Computed values

Formula & Space group & Case & Functional & Remark & Average volume per atom [Å3/atom] & lab value \\
\hline
Ti5C2N3 & C2/m & +1% biaxial strain in the (001) plane & PBE & - & 9.9 & - \\
cupric selenide & P4/nmm & uniaxial [110] strain of -0.8% & r2SCAN+rVV10 & - & 18.8 & unstrained CuSe (P63/mmc): volume 19.31 Å³/atom (diffraction) \\
Al$_{2}$Pt & P4/mmm & - & MACE-MPA-0 (machine-learned potential) & doubtful: it relaxed to a cell whose proportions differ from the given one's by over 8% & 17.6 & Al2Pt (Fm-3m): volume 17.20 Å³/atom (diffraction) \\
ordered Hf$_{0.5}$Zr$_{0.25}$Ti$_{0.25}$O$_{2}$ & P-4m2 & +1.6% biaxial strain parallel to (001) & LDA & - & 13.2 & - \\
Ir$_{2}$NiCuAl$_{4}$ & Cmmm & uniaxial [010] strain of +1.2% & PBEsol & - & 12.9 & - \\
Ni$_{3}$Cu$_{5}$ & Cm & +2.25% biaxial strain parallel to (001) & MACE-MPA-0 (machine-learned potential) & - & 11.8 & - \\
Nb3Mo3PtAl & R3 & - & r²SCAN & - & 16.3 & - \\
In2NAs & R3m & - & LDA & - & 21.1 & - \\
MgCdZnTe$_{3}$ & P3m1 & +0.5% biaxial strain parallel to (0001) & SevenNet-l3i5 (machine-learned potential) & - & 33.7 & - \\
ordered Ge$_{0.5}$Si$_{1.5}$C$_{3}$ & Cm & -2% biaxial strain parallel to (001) & PBE & - & 9.6 & - \\
bismuth antimonide & F-43m & - & PBE & - & 45.6 & - \\
monoclinic KO3Cl & P21/m & - & PBEsol & - & 17.2 & volume 17.05 Å³/atom (diffraction) \\
MnFePdNi$_{5}$ & Amm2 & - & PET-OMat-S (machine-learned potential) & - & 11.8 & - \\
FeNi3B2 & Fmm2 & +1% uniaxial strain along [010] & PBEsol & not the ground state & 8.6 & - \\
hexagonal close-packed elemental tin & - & - & r²SCAN & - & 27.0 & Sn (I41/amd): volume 27.06 Å³/atom (298 K, diffraction) \\
ordered Sc$_{0.5}$In$_{0.5}$N & P4/mmm & - & MACE-MPA-0 (machine-learned potential) & - & 12.3 & - \\